Calculations on Al12 Mn1 Ni1 in Amm2 with r²SCAN yield an average volume per atom of 15.0 Å³ per atom.

Calculations on Ba1 Pt6 Si4 in P1 with r²SCAN yield an average volume per atom of 18.6 Å³ per atom.

With r²SCAN, we obtain for P1 Pd5 Sn1 in P4/mmm an average net Bader charge per Pd atom of -0.17 e, an average net Bader charge per Sn atom of 0.81 e and an average net Bader charge per P atom of 0.03 e.

With r²SCAN, we obtain for Mn2 Si1 Ti1 in P4/mmm an unsigned quadrupole coupling constant (QCC) of Ti of 15.9 MHz, a highest ν_NQR(Ti) of 3.40 MHz, a zz component of the Si electric-field-gradient tensor in its principal axis system of 1.74 ×10²¹ V/m² and an asymmetry parameter of the electric field gradient at Si of 0.00.

With r²SCAN, we obtain for SrIrPdGa2 in I-4m2 a plasma frequency of 4.27 eV, a root-mean-square Fermi velocity of 5.75 ×10⁵ m/s, a resistivity–mean free path product (ρλ) of 16.3 ×10⁻¹⁶ Ω m², a min. plasma freq. of 3.77 eV, a max. plasma freq. of 5.12 eV and a ρλ product along the best axis of 12.5 ×10⁻¹⁶ Ω m².

With r²SCAN, we obtain for B4 Ir4 Sm1 in P4_2/n an ε_2^inter(0.5 eV) of 46, an ε_2^inter(0.75 eV) of 32, an ε_2^inter(1 eV) of 18, an ε_2^inter(1.25 eV) of 19, an ε_2^inter(1.5 eV) of 18 and an ε_2^inter(2 eV) of 19.

With r²SCAN, we obtain for In1 Pt2 Sc1 in P4/mmm an ε_1 at 633 nm of -0.58 and an imaginary relative permittivity (2nk) at 633 nm of 26.

Calculations on Ga5 Ni1 Zr1 in P4/mmm with r²SCAN yield a calculated bandgap of 0.00 eV.

Calculations on C15H24N2O4 in P1 with r2SCAN+rVV10 yield a conduction-band density-of-states effective mass of 2.4 m_0, an effective conduction band density of states (300 K) of 9.2e+19 per cm³, a gap to the next-higher conduction band of 0.81 eV, an effective mass of a hole (m*_h) of 7.0 m_0, a valence-band density-of-states effective mass of 5.5 m_0 and a valence-band effective DOS at 300 K of 3.3e+20 per cm³.

With r²SCAN, we obtain for cubic ScF3 a bulk modulus of 99 GPa. In the lab, it shows a bulk modulus of 61 GPa (290 K, neutron powder diffraction).

Calculations on ordered ScTe0.5Se0.5 in P6_3/mmc with r²SCAN yield a calculated fundamental gap including spin–orbit effects of 0.00 eV.

Calculations on C12H24Br2N6S3Zn in R3 with r2SCAN+rVV10 yield an ab-plane hole mass of 21 m_0 and a hole effective mass along [001] of 27 m_0.

Calculations on ceria (CeO2) in Fm-3m with HSE06 yield a calculated E_g^dir of 3.67 eV and a calculated fundamental gap including spin–orbit effects of 3.44 eV. In experiments on it, the smallest direct gap is 3.27 eV (cubic fluorite, powder, UV-vis absorption) and the band gap is 3.15 eV.

With r2SCAN+rVV10, we obtain for La2 Sb3 Y1 in P-3m1 a nearest-neighbour Y–Sb distance of 3.14 Å and a nearest-neighbour La–Sb distance of 3.24 Å.

Calculations on Hf2 In1 Ti1 in P4/mmm with r²SCAN yield a nearest-neighbour Hf–In distance of 3.06 Å and a nearest-neighbour Hf–Ti distance of 3.06 Å.

With r2SCAN + SOC, we obtain for Co1 P1 Pd5 in P4/mmm an orbital moment per Co atom (M ∥ c) of 0.090 μ_B and an orbital moment μ_L of Co for spins parallel to the a axis of 0.077 μ_B.

Calculations on Fe3 Pt5 in C2/c with r²SCAN yield an average net Bader charge per Fe atom of 0.87 e and an average net Bader charge per Pt atom of -0.52 e.

Calculations on H3 K2 Na1 in P-3m1 with r²SCAN yield a conduction-band density-of-states effective mass of 1.4 m_0, an effective conduction band density of states (300 K) of 4e+19 per cm³, a gap to the next-higher conduction band of 1.02 eV, an effective mass of a hole (m*_h) of 4.8 m_0, a valence-band density-of-states effective mass of 13 m_0 and a valence-band effective DOS at 300 K of 1.2e+21 per cm³.

Calculations on ScRh3B2 in P6/mmm with r²SCAN yield a density of electronic states at ε_F of 0.33 per eV per atom.

Calculations on Cs1 Rb1 S1 Se2 Sn1 in C2/m with r2SCAN+rVV10 yield an unsigned quadrupole coupling constant (QCC) of Rb of 5.25 MHz, a highest ν_NQR(Rb) of 2.65 MHz, a zz component of the Sn electric-field-gradient tensor in its principal axis system of -12.9 ×10²¹ V/m², an asymmetry parameter of the electric field gradient at Sn of 0.90, a zz component of the S electric-field-gradient tensor in its principal axis system of -12.8 ×10²¹ V/m² and an asymmetry parameter of the electric field gradient at S of 0.45.

Calculations on Cl6 In1 Mg1 Tb1 in P-31c with r2SCAN+rVV10 yield a conduction-band density-of-states effective mass of 5.3 m_0, an effective conduction band density of states (300 K) of 3e+20 per cm³, a gap to the next-higher conduction band of 0.00 eV, an effective mass of a hole (m*_h) of 1.0 m_0, a valence-band density-of-states effective mass of 1.0 m_0 and a valence-band effective DOS at 300 K of 2.5e+19 per cm³.

With r²SCAN, we obtain for La3 Ni8 Y1 in R3m a L* value of 80, an a* value of -2, a CIELAB b* (+ yellow, − blue) of -1 and a CIE 1976 a,b chroma of 2.

Calculations on Y2Nb3Si4 in P41212 with r²SCAN yield a calculated bandgap of 0.00 eV.

With r2SCAN+U, we obtain for Ba2YFeO5 in Cmc21 a C44 of 41.6 GPa, a C55 of 34.6 GPa and a C66 of 51.0 GPa.

Calculations on Br6 Cs1 W1 in C2/c with r2SCAN+U+rVV10 yield a magnetic moment of 0.00 Bohr magnetons per atom.

Calculations on Hf3S4 in Cmmm with r²SCAN yield a N(E_F) including spin-orbit coupling of 0.41 per eV per atom and an E_coh (SOC) of 5.89 eV per atom.

With r²SCAN, we obtain for Ag2 Ge3 Li3 in Pn-3m an ε_2^inter(0.5 eV) of 73, an ε_2^inter(0.75 eV) of 50, an ε_2^inter(1 eV) of 50, an ε_2^inter(1.25 eV) of 50, an ε_2^inter(1.5 eV) of 47 and an ε_2^inter(2 eV) of 20.

With r2SCAN+rVV10, we obtain for C8H18Cl2N6O4Pt in P-1 a calculated minimum vertical band gap in the presence of SOC of 3.19 eV.

Calculations on Au1 Nb1 Rh1 Ta1 in P4mm with r²SCAN yield an enthalpy of formation of -0.30 eV per atom.

With r²SCAN, we obtain for Na4Tl3CoO8 in R-3m a conduction-band density-of-states effective mass of 0.39 m_0, an effective conduction band density of states (300 K) of 6.2e+18 per cm³, a gap to the next-higher conduction band of 1.34 eV, an effective mass of a hole (m*_h) of 8.3 m_0, a valence-band density-of-states effective mass of 16 m_0 and a valence-band effective DOS at 300 K of 1.6e+21 per cm³.

With r²SCAN, we obtain for SrPd4As3 in P4/mmm a mean Sr Bader volume of 17.8 Å3, a mean Pd Bader volume of 18.6 Å3 and a mean As Bader volume of 19.2 Å3.

With r²SCAN, we obtain for C3 V4 W2 Zn3 in C2/c an average volume per atom of 12.2 Å³ per atom.